Formula  Symmetry  Case  Functional  Remark  Result  measured
MgHf2O5  Cmcm  (010) surface, 10.3 Å film  HSEsol  -  computed direct gap Eg,dir 5.052 eV  -
PtPdGeSi  Pmc2₁, No. 26  -  PBEsol  -  ΔHf -0.59 eV/atom  -
wurtzite cadmium telluride  -  -  SevenNet-0+D3(BJ) (machine-learned potential)  -  atomic volume 34.8 Å3/atom  CdTe (F-43m): volume = 34.01 Å³/atom (diffraction)
Sc₈AlInN₁₀  P4/m, No. 83  -  rSCAN  -  reciprocal of the direction-averaged inverse hole effective mass 0.406 mₑ  -
mercury sulfide  P6₃mc, No. 186  (10-10) face, 10.8-Å-thick slab  revTPSS  -  electron affinity (EA) 4.96 eV  -
δ′-dititanium nitride  I4₁/amd, No. 141  -  LDA  -  DOS within ~0.2 eV of EF 0.398 states/eV per atom  -
BaZn2P2  I4/mmm  (100) surface, 7.9 Å film  AM05  -  computed direct gap Eg,dir 0.335 eV  -
BN  F-43m  (110) surface, 3.8 Å film  PBEsol  -  surface energy 3.45 J m-2  -
CuAgAl2S2Se2  P1  -  PW91  doubtful: it includes the strain energy of another functional's geometry  CuAlSSe–AgAlSSe mixing energy (Cc endmembers as reference) 10.86 meV/atom  -
TiBr3  R-3  -  r2SCAN  -  largest local magnetic moment (spin contribution) 0.848 Bohr magnetons  -
TiNiGe  Pnma, No. 62  (100) face, 6.1-Å-thick slab  LDA  -  computed band gap Eg 0.00 eV  -
Sb4S3Te3  C2/m  (010) surface, 6.1 Å film  PET-OMat-S (machine-learned potential)  -  surface energy 0.31 J m-2  -